{"formula": "SbSAt", "sg": "P21/m", "xc": "DFT (PBEsol)", "incompressibility [GPa]": 13}
{"formula": "titanium vanadium tungsten nitride (TiVW2N4)", "sg": "Pmm2", "xc": "DFT (PBEsol)", "incompressibility [GPa]": 360}
{"formula": "intermetallic ZrTaRu2", "sg": "P4/mmm", "xc": "DFT (PBEsol)", "incompressibility [GPa]": 224}
{"formula": "BaTiF6", "sg": "Fm-3m", "xc": "HSEsol", "incompressibility [GPa]": 47}
{"formula": "ordered Mg0.75Hg0.25O", "sg": "C2/m", "xc": "DFT (PBEsol)", "incompressibility [GPa]": 143}
{"formula": "strontium magnesium oxide (SrMgO4)", "sg": "C2", "xc": "DFT (PBEsol)", "incompressibility [GPa]": 101}
{"formula": "InPO4", "sg": "C2221", "xc": "DFT (PBEsol)", "incompressibility [GPa]": 8, "expt.": "InPO4 (Cmcm): bulk modulus = 97 GPa (powder, synchrotron XRD in a diamond anvil cell)"}
{"formula": "intermetallic YLiAu4", "sg": "R3m", "xc": "PET-MAD-S 1.6 (machine-learned potential)", "incompressibility [GPa]": 97}
{"formula": "ordered W0.8Mo0.2N", "sg": "P-6m2", "xc": "MACE-MPA-0 (machine-learned potential)", "incompressibility [GPa]": 476}
{"formula": "ordered ZrNbSi0.25Ge0.75", "sg": "I4mm", "xc": "DFT (PBEsol)", "incompressibility [GPa]": 158}
{"formula": "intermetallic Ca2Zn3", "sg": "Immm", "xc": "MACE-MPA-0 (machine-learned potential)", "incompressibility [GPa]": 39}
{"formula": "intermetallic YRhCuZn", "sg": "F-43m", "xc": "hybrid DFT (HSE06)", "incompressibility [GPa]": 104}
{"formula": "ordered Ba0.5Ca0.5CuAg", "sg": "P-3m1", "xc": "hybrid DFT (HSE06)", "incompressibility [GPa]": 38}
{"formula": "platinum nickel silicide (PtNiSi4)", "sg": "R-3m", "xc": "PET-OMAD-S (machine-learned potential)", "incompressibility [GPa]": 148}
{"formula": "ordered Hf0.5Ti0.5Ge2", "sg": "Amm2", "xc": "PET-OMat-S (machine-learned potential)", "incompressibility [GPa]": 105}
{"formula": "intermetallic W5Ti3", "sg": "P-4m2", "xc": "PET-MAD-S 1.6 (machine-learned potential)", "incompressibility [GPa]": 204}